scandium iridium germanide Sc4Ir7Ge6 (space group Im-3m), W-for-Sc substitution, substituted fraction x = 1/8 by r2SCAN-L (remark: doubtful: it includes the strain energy of another functional's geometry) -> energy of substitution 4.17 eV
Sc7CBr12 (space group R3), S substituting for Br (site 3 of 4), 1 in 24 by r²SCAN -> energy of substitution 0.20 eV
wolframite-type InVO4 (space group P2/c), Zn substituting for In, 1 in 4 by TM -> calculated max. energy gap near EF 1.679 eV, calculated electronic gap between occupied and empty levels 0.000 eV
Ti2Ag (space group I4/mmm), (101) surface, 5.6 Å film by DFT-LDA -> calculated energy gap 0.00 eV
Ag3SiTe4 (space group I-42m), As substituting for Si, 1 in 5 by r2SCAN+SOC -> near-Fermi-level density of states (DOS, window half-width ≈ 0.4 eV) 0.449 states/eV per atom
Bi2Te3 (space group Cm) by SevenNet-0+D3(BJ) (machine-learned potential) -> G_Hill 9.85 GPa, E_VRH 27.07 GPa, elastic tensor component C11 49.72 GPa, elastic tensor component C12 29.25 GPa, elastic tensor component C13 27.87 GPa, elastic tensor component C33 52.35 GPa [measured: Bi2Te3 (R-3m): shear modulus 18 GPa (polycrystal, 300 K, resonant ultrasound), Young's modulus 32 GPa]
intermetallic Mn2PtCu (space group F222) by GGA-PBEsol (remark: not the ground state) -> calculated energy gap 0.00 eV
intermetallic Y9Zn2Ga (space group Cmmm) by PET-MAD-S 1.6 (machine-learned potential) -> formation energy from the elements -0.24 eV/atom
CsRb3K2As2 (space group P3m1), Ge substituting for As (next to 1 Cs, 3 K and 7 Rb), 1 in 8 by DFT-LDA -> calculated electronic gap between occupied and empty levels 0.000 eV
AlB2-type MgB2, Sn-for-Mg substitution, substituted fraction x = 1/24 by DFT-LDA -> near-Fermi-level density of states (DOS, window half-width ≈ 0.4 eV) 0.221 states/eV per atom
intermetallic Ni5Al (space group P-62m) by MACE-MPA-0 (machine-learned potential) -> formation energy from the elements -0.25 eV/atom
intermetallic Nb2V3Al (space group P63/mmc), (10-10) surface, film thickness 12.7 Å by r²SCAN -> work function 4.05 eV
LaNi4Cu (space group P-6m2), neutral La vacancy, 36-atom cell, from the pure elements by r²SCAN -> defect formation energy 4.16 eV
copper germanide Cu3Ge (space group Pm-3m) by HSE -> calculated energy gap 0.00 eV
uranium cobalt arsenide UCoAs2 (space group P4/nmm), (100) surface, film thickness 5.9 Å by GGA-PBEsol -> near-Fermi-level density of states (DOS, window half-width ≈ 0.2 eV) 1.806 states/eV per atom, spin polarization near the Fermi level 59.09 %, maximum atom-resolved spin moment 1.685 Bohr magnetons
intermetallic Ru2Ni3Cu2 (space group R3m), Ag-for-Cu substitution (next to 6 Cu and 6 Ni), x_Ag = 25% by GGA-PBEsol (remark: doubtful) -> total spin moment ms of the cell 1.988 Bohr magnetons